Calculations on YZr2Re in Fm-3m with r2SCAN meta-GGA yield a volume per atom of 20.9 Å³ per atom.

As measured, SnGeS3 (P21/c) has a volume of 24.47 Å³/atom (diffraction). Calculations on SnGeS3 in Cc, No. 9 with r2SCAN+rVV10 yield a volume per atom of 26.1 Å³ per atom.

With r2SCAN meta-GGA, we obtain for MnFeO4 in Cmmm, No. 65 a volume per atom of 9.0 Å³ per atom.

With DFT (PBEsol), we obtain for ScMgRh2 in Fm-3m, No. 225 a volume per atom of 15.3 Å³ per atom.

Experiment gives YNbO4 (C2/c) a volume of 12.36 Å³/atom (diffraction). Calculations on tetragonal yttrium niobate in I41/a, No. 88 with HSE06 hybrid DFT yield a volume per atom of 12.3 Å³ per atom.

In experiments on MoS2 (P63/mmc), the volume is 17.86 Å³/atom (diffraction). With r2SCAN+rVV10, we obtain for 2H-molybdenum disulphide a volume per atom of 18.2 Å³ per atom.

Experimentally, LaBi2O4I (P4/mmm) has a volume of 19.32 Å³/atom (diffraction). With r2SCAN+rVV10, we obtain for LaBi2O4I in P4/mmm, No. 123 a volume per atom of 19.3 Å³ per atom.

Calculations on Cs2SnH2F4 in C2/m, No. 12 with r2SCAN+rVV10 yield a volume per atom of 18.9 Å³ per atom.

Experiment gives TiO(SO4) (Pnma) a volume of 12.95 Å³/atom (298 K, diffraction). With r2SCAN+D4, we obtain for titanium oxysulfate (TiO(SO4)) in C2/c, No. 15 a volume per atom of 11.7 Å³ per atom.

Calculations on LaTcOsGe2 in I-4m2 with r2SCAN+rVV10 yield a volume per atom of 18.9 Å³ per atom.

Calculations on Na3Pt2B in P4/mbm, No. 127 with r2SCAN meta-GGA yield a volume per atom of 26.5 Å³ per atom.

With HSE06 hybrid DFT, we obtain for GaGeSiP in R3m, No. 160 a volume per atom of 20.9 Å³ per atom.

With r2SCAN meta-GGA, we obtain for lanthanum dioxymonocyanamide (La2O2(CN2)) in P-3m1, No. 164 a volume per atom of 16.6 Å³ per atom.

Calculations on LiScMg2Sn2 in P-4m2, No. 115 with r2SCAN+rVV10 yield a volume per atom of 25.4 Å³ per atom.

Calculations on Sc2MoC2N in P-3m1, No. 164 with r2SCAN meta-GGA yield a volume per atom of 11.2 Å³ per atom.

Calculations on TlTe4 in I4/mmm, No. 139 with r2SCAN+rVV10 yield a volume per atom of 35.5 Å³ per atom.

Measurements on Nb5Ga4 (P63/mcm) find a volume of 16.60 Å³/atom (diffraction). Calculations on Nb5Ga4 in P63/mcm, No. 193 with r2SCAN meta-GGA yield a volume per atom of 16.6 Å³ per atom.

Calculations on LuGeF7 in P212121 with r2SCAN meta-GGA yield a volume per atom of 12.7 Å³ per atom.

With DFT (PBEsol), we obtain for Ir4BeAl3 in Im-3m, No. 229 a volume per atom of 12.8 Å³ per atom.

Experimentally, TiH2 (I4/mmm) has a volume of 7.25 Å³/atom (diffraction). Calculations on ε-titanium dihydride with r2SCAN meta-GGA yield a volume per atom of 7.1 Å³ per atom.

With rev-vdW-DF2, we obtain for Cs2AuCl6 in Cmmm, No. 65 a volume per atom of 32.3 Å³ per atom.

Calculations on PbSn in P4/mmm with DFT (PBEsol) yield a volume per atom of 28.3 Å³ per atom.

With DFT (PBE), we obtain for Zr4CON2 in Pmmm, No. 47 a volume per atom of 12.4 Å³ per atom.

With r2SCAN meta-GGA, we obtain for Y2SiBr in P63/mmc, No. 194 a volume per atom of 26.4 Å³ per atom.